Computed values

Ag₃Al₅ (Amm2, #38); MACE-MPA-0 (machine-learned potential); atomic volume: 16.7 Å³/atom
TiSi₃C₄ (P3m1, #156); r2SCAN meta-GGA; atomic volume: 11.0 Å³/atom
Ru₅Ni (P6̄m2, #187), at 5 GPa; HSEsol; atomic volume: 12.4 Å³/atom
LiNbO3-type MgTiO3 (R3c); PET-OMAD-S (machine-learned potential); atomic volume: 10.1 Å³/atom [observed: MgTiO3 (R-3): volume 10.25 Å³/atom (diffraction)]
BeCuGaSe3 (Cm); DFT (PBEsol); atomic volume: 19.8 Å³/atom
Sr2As (I4/mmm); SCAN+rVV10; atomic volume: 32.4 Å³/atom
Al₅InAs₆ (P3̄1m, #162); PET-OMAD-S (machine-learned potential); atomic volume: 18.9 Å³/atom
W₄Si₃Ge₅ (Imm2, #44), at 5 GPa; DFT (PBEsol); atomic volume: 14.0 Å³/atom
cooperite (PtS), -4.5% biaxial strain in the (100) plane; GFN1-xTB (tight binding); atomic volume: 18.3 Å³/atom [observed: unstrained PtS (P42/mmc): volume 18.36 Å³/atom (diffraction)]
Ba₃SrBi₂O (Immm, #71); DFT (PBEsol); atomic volume: 34.6 Å³/atom
BaO₄IBr (Aea2, #41); r2SCAN+D3(BJ)-ATM; atomic volume: 19.9 Å³/atom
TiRh₂Al₃ (P4/mmm, #123), -0.75% biaxial strain in the (001) plane; DFT (PBEsol); atomic volume: 14.0 Å³/atom
Be₂Zn₃S₂Se₃ (R3m, #160); PBE0; atomic volume: 19.4 Å³/atom
Sn₃GeS₈ (C2, #5); DFT-LDA (remark: doubtful: it relaxed to a cell whose proportions differ from the given one's by over 8%); atomic volume: 24.3 Å³/atom
Al₆P₅Sb (P3m1, #156); TPSS; atomic volume: 22.0 Å³/atom
rhombohedral BiAlO₃ (R3c, #161), +1.6% biaxial strain in the (11-20) plane; optB88-vdW; atomic volume: 11.8 Å³/atom